Simulation summary

RuTiPb₂O₆ (P4/mmm, no. 123) / PET-OMat-S (machine-learned potential) / lowest Γ-point phonon frequency excluding acoustic modes (imaginary reported as negative): -101.7 1/cm
TaSi₅C₄Ge₂ (P3m1, no. 156) / SevenNet-0 (machine-learned potential) / cell volume per atom: 14 A^3/atom
4H-silicon carbide (P6₃mc, no. 186), starting from the P63mc structure / PBE / cell volume per atom: 10 A^3/atom [expt.: SiC (R3m): volume 10.33 Å³/atom (diffraction)]
tr3-calcium disilicide, +2.4% isotropic strain within the (0001) plane / PBEsol / strain along the (0001) plane normal: -0.928 %
MnFePd3Ni3 (P-4m2) / SevenNet-l3i5 (machine-learned potential) / formation energy from the elements: -0.1 eV/atom
CuCo (P6̄m2, no. 187) / PBE / formation energy from the elements: 0.1 eV/atom
BBiO₄ (I4̄, no. 82) / PBEsol / elastic stiffness c33: 28.14 GPa / elastic stiffness c44: 15.06 GPa / ν (Hill average): 0.315 / isotropic aggregate V_P: 2.765 km s⁻¹ / speed of sound (shear waves, polycrystal): 1.436 km s⁻¹ / Debye temperature from elastic constants: 199.7 K
BaZrO2Se (P4/mmm), at 10 GPa / PBEsol (remark: without LO-TO splitting) / highest optical phonon frequency at Γ: 408 1/cm
ordered InSe₀.₂₅S₀.₇₅ (P3m1, no. 156) / r²SCAN+D3(BJ) / cell volume per atom: 27 A^3/atom
ordered Ga₀.₇₅Al₀.₂₅P₀.₅As₀.₅ (Pmm2, no. 25), under uniaxial strain of +2% in the [001] direction, other dimensions fixed / HSE06@PBE / theoretical direct gap E_g,dir: 1.694 eV
ZnSnN2 (R3m) / PBEsol / polycrystalline shear modulus in the Voigt-Reuss-Hill approximation: 59.98 GPa / VRH Young's modulus: 157.6 GPa / elastic stiffness c11: 254.3 GPa / elastic stiffness c12: 108.2 GPa / elastic stiffness c13: 76.35 GPa / elastic stiffness c33: 241.9 GPa
Al₄GaInAs₆ (P3m1, no. 156) / PBEsol / m_e*: 0.07 m_0
ordered Si₃.₅Ge₀.₅C₃ (Cm, no. 8), at 2 gigapascals / GFN1-xTB (tight binding) / density of states within about 0.4 eV of the Fermi energy: 0.122 states/eV per atom
ordered Ga₀.₁₂₅Al₀.₈₇₅N (P3m1, no. 156) / PET-OMat-S+D3(BJ) (machine-learned potential) / cell volume per atom: 11 A^3/atom
IrCu (P-6m2), +2.25% biaxial strain in the (0001) plane, other dimensions held / PBE / lowest Γ-point phonon frequency excluding acoustic modes (imaginary reported as negative): 86.71 1/cm
ordered PtPdGe₀.₅Si₁.₅ (Pm, no. 6), with the lattice vectors of Pt₂Ni₂GeSi₃ / PBEsol / density of states within about 0.2 eV of the Fermi energy: 0.249 states/eV per atom
Cd₃S₂Se (C2/m, no. 12) / PBEsol / cell volume per atom: 21 A^3/atom
h-magnesium oxide (P6₃/mmc, no. 194), under biaxial strain of -2.4% in the (112̄0) plane, other dimensions fixed / HSE06@PBE / theoretical bandgap energy: 5.2 eV [expt.: unstrained MgO (magnesia, Fm-3m): band gap 7.8 eV]
ordered In₀.₄Al₀.₆P₀.₄As₀.₆ (R3m, no. 160), at 2 gigapascals / GFN1-xTB (tight binding) / cell volume per atom: 23 A^3/atom
rock salt lanthanum antimonide, +2% isotropic strain within the (001) plane / PET-OMat-S (machine-learned potential) / cell volume per atom: 36 A^3/atom [expt.: unstrained LaSb (Fm-3m): volume 33.93 Å³/atom (diffraction)]
NbTaC (P3m1, no. 156), under uniaxial strain of +2.4% in the [11̄00] direction, other dimensions fixed / PBE / average nearest-neighbor distance: 2.201 Å / distance from niobium to the closest atom in its first coordination shell: 2.200 Å / maximum first-shell Nb–neighbour separation r_max: 2.235 Å
Tl₉Sb₂AsS₉ (P3m1, no. 156), +1% isotropic strain within the (112̄0) plane / PET-OMAD-S (machine-learned potential) / strain energy: 0.639 meV atom⁻¹ / average in-plane normal stress (+ tensile, − compressive): 0.371 GPa
NaCsHI (P4mm, no. 99) / revPBE / cell volume per atom: 41 A^3/atom
GeH (germanium monohydride) (P3̄m1, no. 164) / GW (G₀W₀@PBE) / theoretical bandgap energy: 2.0 eV